Formula & Symmetry & System & Functional & Remark & Result & measured \\
\hline
TaSn3SSe7 & Pm & sheet, 1 layer & BEEF-vdW & - & DOS within ~0.2 eV of E$_F$ 0.166 states/eV per atom & - \\
GaInS$_3$ & #169 & Sn$_{In}$, 1 in 6 & DD-r2SCANH & - & calculated maximum gap around the Fermi energy 1.522 eV; calculated energy separation between the highest filled and lowest empty states 1.203 eV; net spin magnetization integrated over the cell 1 μB; maximum site-projected spin moment 0.227 μB & undoped GaInS3 (P61): band gap = 2.73 eV (imaging spectroscopic ellipsometry) \\
In5CPN3 & Cm & - & vdW-DF-cx & doubtful: the cells may differ in a second way, such as a distortion that only some of them made, so their differences needn't come from the stated change & DOS within ~0.4 eV of E$_F$ 0.313 states/eV per atom & - \\
AlPSSi & #156 & 2D form, 3 layers & r2SCAN+D3(BJ) & doubtful: the gap is so narrow that the bands may be inverted & CBM effective mass 0.67 m_0 & - \\
AuBaSb & #194 & neutral Au$_{Sb}$, 24-atom cell & r2SCAN0 & doubtful & calculated maximum gap around the Fermi energy 0.659 eV; calculated energy separation between the highest filled and lowest empty states 0.659 eV & - \\
orthorhombic palladium monosilicide & - & As$_{Pd}$, 1 in 16 & DFT-PBEsol & - & substitutional energy 3.12 eV & - \\
Ge$_3$Ti$_5$ & #193 & Pb$_{Ge}$, 1 in 12 & TM & doubtful: it includes the strain energy of another functional's geometry & substitutional energy 2.38 eV & - \\
Rh$_3$Sn$_4$ & - & (100) slab, about 12 Å thick & DFT-HSE06 & - & calculated E$_g$ 0.00 eV & - \\
ordered Ta$_{0.5}$Nb$_{0.5}$SiP & #99 & As$_{P}$ (next to 4 Nb, 4 P and 1 Ta), 1 in 16 & DFT-r2SCAN & - & DOS within ~0.4 eV of E$_F$ 0.221 states/eV per atom & - \\
In$_3$La$_3$Rh$_2$ (010) surface & #12 & 4.8 Å film & DFT-r2SCAN & - & DOS within ~0.2 eV of E$_F$ 0.901 states/eV per atom & - \\
Nb2Rh3Zn & P4/mmm & - & SevenNet-l3i5 (machine-learned potential) & - & C44 64.03 GPa; Poisson's ratio from the Hill-averaged bulk and shear moduli 0.383; longitudinal wave speed c$_L$ in a polycrystal 4.942 km s⁻¹; isotropic aggregate V$_S$ 2.150 km s⁻¹; Debye temperature (elastic) 290.0 K & - \\
IrNb$_8$ (110) surface & #139 & 6.8 Å film & DFT-HSE06 & - & DOS within ~0.2 eV of E$_F$ 0.769 states/eV per atom & - \\
S$_2$Sc$_2$Se (100) surface & #71 & 3.7 Å film & DFT-PBEsol & - & surface energy 0.80 J/m^2 & - \\
AuZn5 & P21/m & (010) surface, 12.0 Å film & DFT-r2SCAN & - & surface energy 1.05 J/m^2 & - \\
Ti4CrGa3 & I4/mmm & - & DFT-r2SCAN & - & volume 15.0 Å³/atom & - \\
PdS$_2$Y$_4$ & #63 & neutral Vac$_{Pd}$, 28-atom cell, from the pure elements & DFT-r2SCAN & - & defect formation enthalpy ΔH$_f$ 2.75 eV & - \\